rhombohedral Fe2 Ga1 Mo1 O6 [#146] was studied in r2SCAN+U, where its lowest energy among non-FM spin configurations, referenced to FM equals -191 meV per magnetic atom. Within r2SCAN+rVV10, triclinic Cl11 Cs7 Cu2 [#2] is found to have a volume of 31 A^3/atom. BaLaCuS3 [Pnma] was studied in DFT-r2SCAN, where its volume equals 24 A^3/atom. rhombohedral Cl6 Cs3 La1 [#167] was studied in DFT-HSE06, where its volume equals 43 A^3/atom. Mg6Sn2Si [Immm] was studied in DFT-r2SCAN, where its calculated energy gap equals 0.3 eV. rhombohedral Br6 Mn1 Po1 [#146] was studied in r2SCAN+U+rVV10 (remark: the magnetic order is undecided), where its maximum atomic magnetic moment μ_max equals 4.56 μB, its spontaneous magnetization equals 0.00 T and its lowest energy among non-FM spin configurations, referenced to FM equals 0.0 meV per magnetic atom. triclinic I10 Ni1 Y6 [#2] was studied in DFT-PBE, where its D_calc equals 4.70 g/cm^3, its E_compound − E_competing phases equals -11 meV per atom and its atomization energy per atom equals 3.76 eV per atom. monoclinic Br2 Cl2 Nb1 [#8] was studied in r2SCAN+D4, where its E_compound − E_competing phases equals 16 meV per atom. triclinic Li3 Mn2 O5 [#2] (gap: HSE06, wavelength: 589, thickness: 500) was studied in an independent-particle absorption spectrum (r2SCAN+U, shifted to HSE06's gap), where its calculated absorption onset relative to the band gap equals 0.46 eV, its difference in optical absorption threshold between polarizations equals 0.28 eV, its absorption coefficient at 589 nm equals 0.00 per μm, its photovoltaic efficiency limit for an absorber thickness of 500 nm equals 12.0 %, its refractive index at a wavelength of 589 nm equals 2.48 and its Δn at 589 nm equals 0.455. Within r2SCAN+rVV10, orthorhombic CsCrI3 (cesium chromium triiodide) [#60] is found to have a magnetic moment per atom of 0.0 μB/atom. rhombohedral Cs2 F9 Tl7 [#146] was studied in DFT-HSE06, where its calculated energy gap equals 4.1 eV. In the lab, FeVO4 (Cmcm) shows a volume of 11.86 Å³/atom (diffraction). Within r2SCAN+U, monoclinic FeVO4 (ferric vanadate) [#9] is found to have a volume of 10 A^3/atom. When NbO2 (I41/a) is measured, the density is 5.9 g/cm³ (single crystal, 293 K). When NbO2 (tetragonal, I41/a) is measured, the cohesive energy is 6.9272 eV per atom (0 K). monoclinic NbO2 (niobium dioxide) [#14] was studied in DFT-r2SCAN, where its D_calc equals 5.90 g/cm^3, its E_compound − E_competing phases equals -22 meV per atom and its atomization energy per atom equals 6.83 eV per atom. B2 TmMg [Pm-3m] was studied in DFT-PBE, where its D_calc equals 6.07 g/cm^3, its E_compound − E_competing phases equals -6 meV per atom and its total density of states (TDOS) at E_F equals 1.28 per eV per atom. Within r2SCAN+rVV10, hexagonal Ba3 Cr1 Te5 [#193] is found to have a volume of 33 A^3/atom. Within DFT-r2SCAN, rhombohedral Ag1 F6 Hg2 Na1 [#146] is found to have a magnetic moment per atom of 0.0 μB/atom. Within DFT-r2SCAN, monoclinic ordered Ba0.5Ca1.5Cu [#6] is found to have a D_calc of 3.14 g/cm^3, an E_compound − E_competing phases of 33 meV per atom, an atomization energy per atom of 2.72 eV per atom and a total density of states (TDOS) at E_F of 0.85 per eV per atom. Within r2SCAN+U, tetragonal Ba2 Mn1 O6 Ru1 [#139] is found to have a magnetic moment per atom of 0.0 μB/atom. cubic La3 Mg1 O1 [#221] was studied in DFT-r2SCAN, where its magnetic moment per atom equals 0.0 μB/atom. tetragonal Cr1 O6 V2 [#102] was studied in r2SCAN+U, where its D_calc equals 4.73 g/cm^3. In experiments on SnS (Pnma), the shear modulus is 23.1 GPa (at room temperature, from the speeds of sound, on a sintered polycrystal) and the Young's modulus is 39.6 GPa (ultrasonic pulse echo). Within r2SCAN+rVV10, NaCl-type tin(II) sulfide is found to have a shear modulus of 34 GPa and an E-modulus of 86 GPa. Within r2SCAN+U, monoclinic NaFeF4 (sodium tetrafluoroferrate) [#14] is found to have a volume of 13 A^3/atom. Within r2SCAN+rVV10, Si2O3Br2 [R3] is found to have a volume of 21 A^3/atom. Within DFT-PBE, tetragonal Cu4 Os3 Ti5 [#123] is found to have a magnetic moment per atom of 0.0 μB/atom. triclinic H7 K3 O17 S4 [#1] was studied in G0W0 from r2SCAN, before the exciton, where its calculated G₀W₀ quasiparticle gap (excitonic effects neglected) equals 9.77 eV. orthorhombic B2 Mn2 Ni1 O6 [#58] was studied in r2SCAN+U, where its volume equals 10 A^3/atom. tetragonal cesium lead tribromide was studied in an optimally tuned hybrid with spin-orbit coupling, where its calculated energy gap equals 2.1 eV. Measurements on LiBO2 (P21/c) find an optical gap of 7.56 eV (vacuum-UV transmission cutoff). rhombohedral LiBO2 (lithium metaborate) [#146] was studied in DFT-HSE06, where its calculated E_g^dir equals 7.05 eV. Nb2Br7F3 [C2] (start: r²SCAN) was studied in GW (G0W0 from r2SCAN), where its calculated energy gap equals 3.7 eV. cubic Al6 Ce2 Fe1 [#225] was studied in DFT-r2SCAN, where its heat of formation equals -0.4 eV per atom. hexagonal Mn1 N3 Sr3 [#176] (double counting: following, kelvin: 600) was studied in PBEsol+DMFT at 600 K, where its minimum of the magnetic-ion character at the VBM and at the CBM (DMFT, 0 if gapless or if the gap is set by a wide band) equals 0.0 %. Within DFT-PBE, Rb3NbSe4 [P-421c] is found to have a magnetic moment per atom of 0.0 μB/atom.